Calculated properties

Compound & Space group & System & lab value & Functional & Remark & Result \\
\hline
monoclinic GaNa5Ge2 & #11 & V_Ge^0 defect (7-fold site), 32 atoms/cell & - & DFT-LDA & doubtful: a label or description may not fit the structure that was computed & computed widest gap near the Fermi level 0.210 eV; computed gap between filled and empty levels 0.000 eV \\
rhombohedral CrIn2ScO6 & #146 & Sn_Cr defect, on 1 of 4 sublattice sites & - & DFT (PBEsol) & doubtful: the moment doesn't fit the electron count, so bands are partly filled on this k-mesh & computed widest gap near the Fermi level 0.315 eV; computed gap between filled and empty levels 0.000 eV \\
monoclinic Pb2NaO6I & #14 & F_O defect (site 3 of 3), on 1 of 24 sublattice sites & - & HSE12 & - & computed widest gap near the Fermi level 2.171 eV; computed gap between filled and empty levels 2.171 eV; net spin moment of the cell 1 μB; largest spin moment on one atom 0.192 μB \\
orthorhombic PdFr2Se2 & #71 & Se_i^0 defect, 40 atoms/cell & - & HSE06 hybrid DFT & - & computed widest gap near the Fermi level 1.730 eV; computed gap between filled and empty levels 1.730 eV \\
LiLa2FeO6 & R-3 & - & - & HSE06 hybrid DFT & not the ground state & computed widest gap near the Fermi level 2.425 eV; computed gap between filled and empty levels 2.425 eV; largest spin moment on one atom 2.788 μB \\
trigonal ZnCd7S5Se3 & #156 & I_Se defect (site 1 of 3), on 1 of 9 sublattice sites & - & DFT-LDA & doubtful & computed widest gap near the Fermi level 0.274 eV \\
trigonal Fe2MgBa3O9 & #164 & V_O^0 defect (next to 2 Fe), 30 atoms/cell & - & r2SCAN meta-GGA & - & computed widest gap near the Fermi level 0.350 eV; computed gap between filled and empty levels 0.350 eV \\
tetragonal Cu2BaO2 & #141 & - & - & DSH & - & computed widest gap near the Fermi level 3.432 eV; computed gap between filled and empty levels 3.432 eV \\
MgCd3S3Se & P1 & - & - & B3PW91 & - & computed widest gap near the Fermi level 2.618 eV; computed gap between filled and empty levels 2.618 eV \\
orthorhombic CdO & #59 & - & CdO (Fm-3m): optical gap = 2.1 eV (mostly optical gaps, may exceed electronic gap) & HLE17 & - & computed widest gap near the Fermi level 1.177 eV; computed gap between filled and empty levels 1.177 eV \\
tetragonal FeKO2 & #122 & Pb_Fe defect, on 1 of 8 sublattice sites & - & B3PW91 & - & computed widest gap near the Fermi level 1.929 eV; computed gap between filled and empty levels 1.929 eV; net spin moment of the cell 4 μB; largest spin moment on one atom 3.926 μB \\
triclinic FrBrCl3 & #1 & - & - & r2SCAN0 & - & computed widest gap near the Fermi level 4.620 eV; computed gap between filled and empty levels 4.620 eV \\
orthorhombic V2O5 & #59 & As_V defect, on 1 of 8 sublattice sites & undoped V2O5 (orthorhombic layered (Pmmn)): optical gap = 2.3 eV (single crystal, 300 K, transmission EELS) & DFT (PBEsol) & - & computed widest gap near the Fermi level 1.312 eV; computed gap between filled and empty levels 1.312 eV \\
orthorhombic Al8P5Sb3 & #38 & - & - & r2SCAN meta-GGA & - & computed widest gap near the Fermi level 0.984 eV; computed gap between filled and empty levels 0.984 eV \\
corundum-type In2O3 & #167 & P_O defect, on 1 of 18 sublattice sites & undoped In2O3 (corundum (α), R-3c): optical gap = 3.7 eV & HSE06 hybrid DFT & - & computed widest gap near the Fermi level 0.719 eV; computed gap between filled and empty levels 0.719 eV; net spin moment of the cell 1 μB; largest spin moment on one atom 0.534 μB \\
orthorhombic SnHfTe4 & #36 & - & - & r2SCAN+rVV10 & - & computed widest gap near the Fermi level 0.356 eV; computed gap between filled and empty levels 0.356 eV \\
LiCl2 & P-1 & neutral Cl vacancy (1-fold site), 24-atom cell & - & DFT (PBEsol) & - & computed widest gap near the Fermi level 2.535 eV; computed gap between filled and empty levels 0.900 eV \\
H2MnSeO5 & C2/c & Bi substituting for Mn, 1 in 4 & - & N12 & not the ground state; doubtful & computed widest gap near the Fermi level 1.136 eV \\
orthorhombic TiBaO3 & - & Lu_Ba defect, 25% Lu-doped & undoped TiBaO3 (perovskite, P4mm): band gap = 3.3 eV (approximate) & HSE12 & - & computed widest gap near the Fermi level 3.932 eV; computed gap between filled and empty levels 0.000 eV \\
Rb2OsF2Cl4 & C2/m & neutral Cl vacancy, 36-atom cell & - & DFT (PBEsol) & doubtful & computed widest gap near the Fermi level 0.271 eV \\
rhombohedral NbBiBa2O6 & #146 & - & NbBiBa2O6 (double perovskite, R-3): band gap = 2.8 eV (film, 300 K, UV-vis-NIR absorption) & DFT (PBEsol) & - & computed widest gap near the Fermi level 2.877 eV; computed gap between filled and empty levels 2.877 eV \\
trigonal Zn5CdS2Se4 & #156 & Cl_Se defect (site 1 of 4), on 1 of 12 sublattice sites & - & WC & - & computed widest gap near the Fermi level 1.076 eV; computed gap between filled and empty levels 0.000 eV \\
orthorhombic Al2Ga5InN8 & #21 & - & - & HSE06 hybrid DFT & - & computed widest gap near the Fermi level 3.027 eV; computed gap between filled and empty levels 3.027 eV \\
SbSe2 & - & Te_Se defect (3-fold site) in a sheet, on 1 of 48 sublattice sites & - & mBEEF & - & computed widest gap near the Fermi level 1.363 eV; computed gap between filled and empty levels 1.363 eV \\